In$_{3}$NAs$_{2}$ (space group P3m1)
functional: HSE06
near-Fermi-level density of states (DOS, window half-width ≈ 0.2 eV): 0.085 states/eV per atom

Ga4AlAs2P3 (space group Imm2)
functional: LDA
calculated E$_{g}$ (direct): 1.447 eV

Cu$_{4}$PtLa (space group P$\bar{6}$m2), same cell size and shape as SrPtCu$_{4}$
functional: TM
near-Fermi-level density of states (DOS, window half-width ≈ 0.2 eV): 0.493 states/eV per atom

RhW (space group P4/nmm)
functional: PBEsol
remark: without LO-TO splitting
highest phonon wavenumber at q = 0 (without LO–TO splitting): 236 1/cm

GaCo$_{2}$Ge$_{2}$ (space group P$\bar{3}$m1)
functional: PET-OMat-S (machine-learned potential)
G$_{H}$: 53.75 GPa
Hill-averaged Young's modulus: 142.3 GPa
C$_{11}$: 184.4 GPa
C$_{12}$: 86.45 GPa
C$_{13}$: 100.6 GPa
C$_{33}$: 306.1 GPa

MgCaSrAsP (space group Cmc2$_{1}$)
functional: r2SCAN+D3(BJ)-ATM
remark: doubtful: it includes the strain energy of another functional's geometry
ΔE$_{f}$: -1.30 eV atom⁻¹

TiLi$_{2}$N$_{2}$ (space group P$\bar{3}$m1), +2.4% uniaxial deformation along [1$\bar{1}$00], cell otherwise fixed
functional: r2SCAN
remark: without LO-TO splitting
highest phonon wavenumber at q = 0 (without LO–TO splitting): 683 1/cm

LiNbOsSn (space group F-43m)
functional: PBEsol
remark: without LO-TO splitting
highest phonon wavenumber at q = 0 (without LO–TO splitting): 411 1/cm

Ga$_{2}$Zn$_{2}$Pt$_{2}$Ag (space group R$\bar{3}$m)
functional: LDA
near-Fermi-level density of states (DOS, window half-width ≈ 0.2 eV): 0.287 states/eV per atom

wurtzite cadmium sulphide, +2% uniaxial deformation along [11$\bar{2}$0], cell otherwise fixed
functional: HSE06
calculated band-gap energy: 1.92 eV
measured: unstrained CdS (P63mc): band gap 2.4 eV (295 K)

AuCs$_{2}$Br (space group R3m), same cell size and shape as Cs$_{2}$AuI
functional: RS-DDH
calculated E$_{g}$ (direct): 4.796 eV

BeRbAs (space group P$\bar{6}$m2)
functional: PBEsol
C$_{33}$: 71.82 GPa
C$_{44}$: 18.10 GPa
isotropic Poisson ratio (VRH): 0.205
v$_{L}$ (polycrystal): 4.526 km/s
polycrystalline transverse sound velocity: 2.758 km/s
Debye temperature from elastic constants: 315.0 K

GdOBr (space group P4/nmm)
functional: HSE06
net magnetization: 2.33 μB per atom

Au2B (space group P63/mmc)
functional: LDA
ΔE$_{f}$: 0.47 eV atom⁻¹

BiSbS2F2 (space group Pmn21)
functional: LDA
calculated E$_{g}$ (direct): 1.592 eV

ZnPb$_{2}$O$_{2}$BrCl (space group Cm)
functional: r2SCAN
remark: doubtful: it includes the strain energy of another functional's geometry
ΔE$_{f}$: -1.40 eV atom⁻¹

La2PdTe (space group R-3m)
functional: HSE03
calculated band-gap energy: 0.00 eV

Cu2CdSiS2Te2 (space group C2), -2% uniaxial strain along [001]
functional: r2SCAN
V/N: 23.1 Å3/atom

YTi2 (space group R-3m)
functional: HSE06
calculated band-gap energy: 0.00 eV

Ga$_{2}$Ru (space group Fddd), -2% isotropic strain within the (100) plane
functional: r2SCAN
V/N: 13.6 Å3/atom

Mg2Cd3Se5 (space group R-3m), +5.4% shear strain between [1-100] and [11-20]
functional: PET-OMAD-S (machine-learned potential)
remark: without LO-TO splitting
highest phonon wavenumber at q = 0 (without LO–TO splitting): 281 1/cm

NbTiCN (space group P4mm)
functional: MACE-MPA-0 (machine-learned potential)
V/N: 10.6 Å3/atom

akimotoite (magnesium metasilicate) (space group R$\bar{3}$)
functional: r2SCAN
V/N: 8.8 Å3/atom
measured: volume 8.75 Å³/atom (diffraction)

GaAlPSb (space group I212121)
functional: MACE-MPA-0 (machine-learned potential)
V/N: 24.9 Å3/atom